Simulation summary

monoclinic Ba3MoO6 (#14) / r2SCAN / volume per atom: 17 Å^3/atom
hexagonal CoRuGa (#194) / OFR2 / volume per atom: 13 Å^3/atom
orthorhombic InAsSe (#62) / r2SCAN / volume per atom: 28 Å^3/atom
tetragonal Li6ZnO4 (#137) / r2SCAN / volume per atom: 9 Å^3/atom
SrRuO3 (Pnma) / r2SCAN / volume per atom: 12 Å^3/atom [experiment: volume 12.08 Å³/atom (diffraction)]
chalcopyrite AgAlSe2 (I-42d) / HSE06+D3 / volume per atom: 24 Å^3/atom [experiment: volume 23.83 Å³/atom (diffraction)]
monoclinic Cu2Ga2Te3Se (#5) / r2SCAN / volume per atom: 26 Å^3/atom
monoclinic Na3Cu(CO3)(PO4) (#11) / r2SCAN+U / volume per atom: 11 Å^3/atom [experiment: volume 11.52 Å³/atom (300 K, diffraction)]